Calculations on hexagonal ReMoSe4 in No. 187 with DFT-PBE yield a net magnetization of 0.1 μB/atom.
With DFT (LDA), we obtain for CrFeCoZn in F-43m (remark: doubtful: the cells may be in different spin or electronic states, so their differences needn't come from the stated change) a net magnetization of 0.7 μB/atom.
With DFT-PBE, we obtain for trigonal CoCuRu in No. 156 a net magnetization of 0.0 μB/atom.
With DFT (LDA), we obtain for L10-ordered GaMn a net magnetization of 1.3 μB/atom.
Calculations on FePdCo2 in I4/mmm (-1.2% biaxial strain in the (001) plane) with DFT-r2SCAN yield a net magnetization of 1.8 μB/atom.
With r²SCAN+rVV10, we obtain for tetragonal Ag3Co3Fe2 in No. 99 a net magnetization of 1.4 μB/atom.
With DFT-PBE, we obtain for rhombohedral CoMn3Si4 in No. 146 (uniaxial [0001] strain of -3%, laterally clamped) a net magnetization of 0.2 μB/atom.
With SCAN, we obtain for hexagonal SnGaMn6 in No. 187 (remark: not the ground state) a net magnetization of 2.2 μB/atom.
In experiments on unstrained NiMnO3 (R-3), the saturation moment per atom is 0.088 μB (298 K, room temperature, not ground state). Calculations on ilmenite-type NiMnO3 (+1.6% biaxial strain parallel to (0001)) with PBE+rVV10L+U yield a net magnetization of 0.2 μB/atom.
With DFT (LDA), we obtain for tetragonal MoTiSr2O6 in No. 87 a net magnetization of 0.0 μB/atom.
With DFT-PBEsol, we obtain for rhombohedral InTi3O6 in No. 146 a net magnetization of 0.3 μB/atom.
With DFT-PBEsol, we obtain for rhombohedral Fe2LuLaO6 in No. 155 a net magnetization of 0.6 μB/atom.
Calculations on trigonal VTiBa2S6 in No. 164 (-1% biaxial strain parallel to (0001)) with DFT-PBEsol yield a net magnetization of 0.0 μB/atom.
Calculations on CsMn2P2 in I4/mmm (-2.25% biaxial strain in the (110) plane) with DFT-PBEsol yield a net magnetization of 0.7 μB/atom.
As measured, FeCr2S4 (Fd-3m) has a net moment of 0.269 μB/atom (at 4.2 K, by magnetometry, on a single crystal). With vdW-DF-cx, we obtain for FeCr2S4 in Fd-3m (at 5 GPa) a net magnetization of 0.3 μB/atom.
Calculations on rhombohedral Co4FeCrGe2 in No. 166 (in the CrFeRh4Ge2 lattice) with DFT-PBEsol yield a net magnetization of 1.3 μB/atom.
With DFT-PBEsol, we obtain for a sheet of VSSe a net magnetization of 0.3 μB/atom.
Experiment gives unstrained Er (hcp) a saturation moment per atom of 9.1 μB (0 K, easy axis 30 degrees from c). With DFT-PBEsol, we obtain for face-centered cubic Er (+1.6% uniaxial deformation along [001]) a net magnetization of 2.2 μB/atom.
With DFT-PBEsol, we obtain for cubic NbFePb2O6 in No. 225 (antiferromagnetic order between adjacent (001) planes) a net magnetization of 0.0 μB/atom.
Calculations on rhombohedral Co7Mo6 in No. 166 (-0.8% biaxial strain parallel to (0001)) with DFT-PBEsol yield a net magnetization of 0.1 μB/atom.
Calculations on orthorhombic TaTiO4 in No. 31 (biaxially strained by +2% in the (100) plane, cell otherwise fixed) with LAK yield a net magnetization of 0.1 μB/atom.
With PBE+U, we obtain for orthorhombic CrBeLi2O4 in No. 20 a net magnetization of 0.2 μB/atom.
With DFT-r2SCAN, we obtain for CaMn2B2O7 in R32 a net magnetization of 0.7 μB/atom.
With vdW-DF, we obtain for thortveitite-type V2Mn2O7 (+2.4% uniaxial deformation along [010]) a net magnetization of 0.9 μB/atom.
With DFT-PBE, we obtain for orthorhombic NbRuO4 in No. 65 (at 10 GPa) a net magnetization of 0.1 μB/atom.
Calculations on B2 TiCu in Pm-3m with DFT-PBE yield a net magnetization of 0.5 μB/atom.
Calculations on tetragonal NbRuSr2O6 in No. 123 with DFT-r2SCAN yield a net magnetization of 0.1 μB/atom.
Calculations on β-MnO2 in No. 136 (-1.5% biaxial strain parallel to (001)) with DFT-r2SCAN yield a net magnetization of 0.0 μB/atom.
Calculations on monoclinic RuZrSr2O6 in No. 12 with MS2 yield a net magnetization of 0.2 μB/atom.
Calculations on CaFeSi2O6 in C2/c (spins ferromagnetic) with DFT-HSE06 yield a net magnetization of 0.4 μB/atom.
With HSE03, we obtain for alpha-FeSO4 (+1.2% uniaxial deformation along [100]) a net magnetization of 0.7 μB/atom.
With DFT-PBEsol, we obtain for stannite-type SnFeCu2Se4 (biaxially strained by +1.5% in the (001) plane, cell otherwise fixed) a net magnetization of 0.0 μB/atom.